Calculated properties

CsRhMo2O8 (P-3m1) was studied in r²SCAN, where its volume equals 18.9 Å³ per atom.
Cs₂MnNb₆Cl₁₈ (R3̄, no. 148) was studied in r²SCAN+U, where its volume equals 24.3 Å³ per atom.
Within r²SCAN, Fe₂IrCu (P4/mmm, no. 123) is found to have a volume of 12.9 Å³ per atom.
Sc₃Hf₂Zr (P2₁/m, no. 11) was studied in r²SCAN, where its volume equals 23.5 Å³ per atom.
Within r²SCAN+rVV10, PaAt₄ (C2/m, no. 12) is found to have a volume of 47.3 Å³ per atom.
Experimentally, Fe2AlB2 (Cmmm) has a volume of 9.28 Å³/atom (diffraction). Within r²SCAN, Fe₂AlB₂ (Cmmm, no. 65) is found to have a volume of 9.1 Å³ per atom.
Within r²SCAN, ScRu₂Si₂ (Pbcm, no. 57) is found to have a volume of 14.6 Å³ per atom.
Within r²SCAN+rVV10, KBa₃US₆ (R3̄c, no. 167) is found to have a volume of 28.9 Å³ per atom.
SrYScTe4 (P2/m) was studied in r²SCAN+rVV10, where its volume equals 34.2 Å³ per atom.
Li₃AgPu₂S₆ (C2/m, no. 12) was studied in r²SCAN, where its volume equals 20.1 Å³ per atom.
Within r²SCAN, HfZrBi (I4mm, no. 107) is found to have a volume of 23.2 Å³ per atom.
In experiments on Na3PaF8 (I4/mmm), the volume is 13.79 Å³/atom (diffraction). Within r²SCAN, sodium octafluoroprotactinate(V) (Na₃PaF₈) (Pm3̄m, no. 221) is found to have a volume of 13.3 Å³ per atom.
MgCu₅Au₆ (Immm, no. 71) was studied in r²SCAN, where its volume equals 14.9 Å³ per atom.
Ba₄Pd₃Zn (Pmm2, no. 25) was studied in r²SCAN, where its volume equals 32.1 Å³ per atom.
GaSn₂Bi (I4̄2d, no. 122) was studied in r²SCAN+rVV10, where its volume equals 33.3 Å³ per atom.
Sr₃Al₂P₄ (Pnnm, no. 58) was studied in r²SCAN+rVV10, where its volume equals 25.0 Å³ per atom.
VNi₃Pt₄ (I4/mmm, no. 139) was studied in r²SCAN, where its volume equals 13.3 Å³ per atom.
Sr2Pd2Cu15 (R-3m) was studied in r²SCAN, where its volume equals 14.3 Å³ per atom.
Ca₂Mn₂Si₂C (C2/m, no. 12) was studied in r²SCAN, where its volume equals 17.1 Å³ per atom.
Pr₂Cu₂Cd (C2/m, no. 12) was studied in r²SCAN, where its volume equals 23.4 Å³ per atom.
Within r²SCAN, Au2Ge (C2/m) is found to have a volume of 18.5 Å³ per atom.
Within r²SCAN+rVV10, Rb₂AgCaCl₅ (Cmc2₁, no. 36) is found to have a volume of 28.0 Å³ per atom.
La₂IrGa₁₂ (P4/nbm, no. 125) was studied in r²SCAN, where its volume equals 19.6 Å³ per atom.
TaNbSi (Fmmm) was studied in r²SCAN, where its volume equals 16.1 Å³ per atom.
Within r²SCAN, Ni₄CuZn₇ (P1̄, no. 2) is found to have a volume of 12.1 Å³ per atom.
Ca₂ZnSb₂ (P2₁/c, no. 14) was studied in r²SCAN+rVV10, where its volume equals 27.7 Å³ per atom.
Within r²SCAN+rVV10, C₈H₁₆N₂O₆S (C2/c, no. 15) is found to have a volume of 8.5 Å³ per atom.
Within r²SCAN, Ba7Nb3O15 (P1) is found to have a volume of 16.7 Å³ per atom.
Within r²SCAN, Ti2RuGa2 (P4/mbm) is found to have a volume of 15.1 Å³ per atom.
La₄Cu₂ZnMoO₁₂ (C2/m, no. 12) was studied in r²SCAN, where its volume equals 15.0 Å³ per atom.
Within r²SCAN+U, FeV₆Sb₃O₂₄ (R3, no. 146) is found to have a volume of 15.7 Å³ per atom.
SrSbAs (P2₁/m, no. 11) was studied in r²SCAN+rVV10, where its volume equals 30.4 Å³ per atom.